First-principles data

Formula	Space group	Method	Volume [A^3/atom]	experimental value
SrZnO2	Pnma, orthorhombic	DFT-LDA	12.6	volume 13.90 Å³/atom (diffraction)